Calculated properties

Q: What does SevenNet-0 (machine-learned potential) give for ScAlO$_{3}$ in R$\bar{3}$ (36% unlike-species pairs, R3 ordering)?
A: The mean atomic volume is 10 A^3/atom.
In experiments on ScAlO3 (Pnma), the volume is 9.30 Å³/atom (diffraction).

Q: What does DFT (PBE) give for alpha-Co ((0001) biaxial strain, ε$_{∥}$ = -4.5%, ε$_{⊥}$ = 0) (remark: without LO-TO splitting)?
A: The highest-frequency Γ mode without LO–TO splitting is 281 cm^-1.

Task: estimate the r²SCAN+rVV10 result for In$_{2}$B$_{3}$N$_{3}$As$_{2}$ in R3m.
Answer: lattice parameter a 3.010 Å, c lattice constant 49.26 Å, crystal density 5.850 g cm⁻³, mean nearest-neighbor separation 1.817 Å, shortest bond length from B to its first coordination sphere 1.497 Å and longest B–neighbour distance in the first coordination sphere 1.818 Å

Q: What does DFT (PBEsol) give for ScCu2GaO4 in C2/m (on the lattice of ScCu2AlO4)?
A: The mean nearest-neighbor separation is 1.859 Å and the avg. NN distance at the Ga site (6 neighbors) is 1.984 Å.

Task: estimate the rev-vdW-DF2 result for As2SiTeO8 in Pm.
Answer: avg. NN distance at the Te site (4 neighbors) 2.011 Å

Task: estimate the DFT (PBEsol) result for ZrTi$_{2}$N$_{3}$ in C2/m (+2.4% (010) biaxial strain).
Answer: calculated bandgap 0.0 eV

Task: estimate the DFT (PBE) result for BaSrCu$_{2}$O$_{4}$ in Amm2 (+1.6% [100] uniaxial strain).
Answer: longest Cu–neighbour distance in the first coordination sphere 2.066 Å and average strain perpendicular to the loading direction -0.363 %

Q: What does DFT-LDA give for Pb4As in I4/mmm (+1.5% shear strain between [100] and [001])?
A: The average DOS within approximately ±0.2 eV of the Fermi level is 0.488 states/eV per atom, the strain energy E$_{s}$ is 0.342 meV per atom and the shearing stress (τ) is 0.302 GPa.

Task: estimate the DFT (PBE) result for ordered Ge$_{0.375}$Si$_{0.625}$ in P3m1.
Answer: calculated bandgap 0.4 eV

Q: What does DFT (PBEsol) give for Ge3Si5C4 in Pm (at 5 GPa)?
A: The average DOS within approximately ±0.4 eV of the Fermi level is 0.178 states/eV per atom.

Q: What does DFT (PBE) give for TaW$_{5}$N$_{6}$ in Pm (-0.8% (001) biaxial strain)?
A: The average DOS within approximately ±0.4 eV of the Fermi level is 0.469 states/eV per atom, the strain energy E$_{s}$ is 2.452 meV per atom and the average of the two in-plane principal stresses (tension taken as positive) is -4.548 GPa.

Q: What does PET-OMat-S (machine-learned potential) give for PdCo$_{7}$Si$_{4}$ in Pmm2?
A: The formation energy is -0.4 eV/atom.

Q: What does DFT-LDA give for InGa$_{5}$As$_{5}$Sb in P3m1 (+2.4% (0001) biaxial strain)?
A: The mean atomic volume is 25 A^3/atom.

Q: What does GFN1-xTB (tight binding) give for GeSi$_{5}$ in Imm2 (+3% [001] uniaxial strain)?
A: The strain energy E$_{s}$ is 5.489 meV per atom and the uniaxial normal stress (compression negative) is 2.679 GPa.

Task: estimate the DFT (PBEsol) result for BaPd2 in Fd-3m (on the lattice of CaPd2).
Answer: softest optical mode frequency at q = 0 (negative if unstable) 80.60 cm^-1

Q: What does r2SCAN meta-GGA give for RhCu$_{2}$Al$_{3}$ in Fmm2 (remark: doubtful: it includes the strain energy of another functional's geometry)?
A: The formation energy is -0.3 eV/atom.

Q: What does PET-OMat-S (machine-learned potential) give for RuCoNiGe$_{6}$ in Imm2?
A: The formation energy is -0.1 eV/atom.

Task: estimate the PBE+rVV10L result for Zr$_{2}$TiC$_{3}$ in Immm.
Answer: average DOS within approximately ±0.2 eV of the Fermi level 0.154 states/eV per atom

Task: estimate the AM05 result for PbCdS$_{2}$ in R$\bar{3}$m.
Answer: calculated minimum direct band gap 1.106 eV

Task: estimate the PET-OMat-S+D3(BJ) (machine-learned potential) result for a two-dimensional (2D) nanosheet of GaTe (remark: without LO-TO splitting).
Answer: highest-frequency Γ mode without LO–TO splitting 280 cm^-1

Task: estimate the bond-order (force field) result for ordered Cd$_{0.2}$Zn$_{0.8}$Te in I$\bar{4}$m2.
Answer: mean atomic volume 29 A^3/atom

Q: What does DFT (PBEsol) give for SrHF in F$\bar{4}$3m (-0.75% (001) biaxial strain)?
A: The calculated bandgap is 4.4 eV.

Q: What does MACE-MPA-0 (machine-learned potential) give for CoPtNi$_{2}$ in P2/m?
A: The bulk elastic modulus is 220 GPa.

Q: What does PET-MAD-S 1.6 (machine-learned potential) give for rocksalt RbF in Fm$\bar{3}$m (remark: without LO-TO splitting)?
A: The highest-frequency Γ mode without LO–TO splitting is 160 cm^-1.
Experimentally, it has a highest zone-centre phonon of 156 cm⁻¹ (far-infrared reflection).